Computed values

PET-MAD-S 1.6 (machine-learned potential) gives Hf6Al2CN (C2/m, monoclinic) a volume of 17 A^3/atom.
PBE predicts that ZnCdMn4S8 (F-43m, cubic) has a volume of 18 A^3/atom.
In the lab, Ge (Fd-3m) shows a volume of 22.64 Å³/atom (298 K, diffraction). PW91 gives BC8 germanium a volume of 23 A^3/atom.
PBE+D3(BJ) predicts that In6Te5S (Cm, monoclinic) has a volume of 30 A^3/atom.
MACE-MPA-0 (machine-learned potential) gives LiGaTaS4 (Imma, orthorhombic) a volume of 20 A^3/atom.
PBEsol gives LiTiO2 (P4/mmm, tetragonal) a volume of 9 A^3/atom.
PBEsol gives HfZrW2N4O4 (Cm, monoclinic) a volume of 14 A^3/atom.
Experiment gives MoN (P63mc) a volume of 10.01 Å³/atom (diffraction). PBEsol gives molybdenum mononitride (P63/mmc, hexagonal) a volume of 10 A^3/atom.
PBE gives Ga5Sb4As (I-4, tetragonal) a volume of 29 A^3/atom.
WC predicts that Li3Ga2AlS5O (Cm, monoclinic) has a volume of 15 A^3/atom.
In experiments on Co (Fm-3m), the volume is 11.13 Å³/atom (291 K, diffraction). MEAM (force field) predicts that Co (Fm-3m) has a volume of 11 A^3/atom.
WC predicts that InGa3Al2As5N (Cm, monoclinic) has a volume of 22 A^3/atom.
PBEsol predicts that HfSnGeSiO8 (C2, monoclinic) has a volume of 10 A^3/atom.
PBE gives NaSc3HgSb4 (P-43m, cubic) a volume of 34 A^3/atom.
MACE-MPA-0 (machine-learned potential) gives In2Al3P5 (Imm2, orthorhombic) a volume of 23 A^3/atom.
PBE+D3(BJ) predicts that In2TeSe (R3m) has a volume of 32 A^3/atom.
PBE predicts that TiGe2O6 (C2) has a volume of 16 A^3/atom.
As measured, KTcO4 (I41/a) has a volume of 16.99 Å³/atom (diffraction). PBEsol gives scheelite-type potassium pertechnetate a volume of 17 A^3/atom.
Experiment gives NiTe2 (P-3m1) a volume of 22.94 Å³/atom (diffraction). PBE predicts that 1T-nickel ditelluride (P-3m1, trigonal) has a volume of 23 A^3/atom.
PET-OMat-S (machine-learned potential) predicts that Ga4PAsSb2 (Cm, monoclinic) has a volume of 26 A^3/atom.
LDA gives NiAl2 (Immm, orthorhombic) a volume of 13 A^3/atom.
SevenNet-0 (machine-learned potential) gives CoNi2Al2 (Imm2, orthorhombic) (remark: doubtful: it relaxed to a cell whose proportions differ from the given one's by over 8%) a volume of 12 A^3/atom.
PBE gives V2CoNiGe2 (P-4m2, tetragonal) a volume of 14 A^3/atom.
PET-OMat-S (machine-learned potential) predicts that RuFe2Co3 (P4/mmm) has a volume of 12 A^3/atom.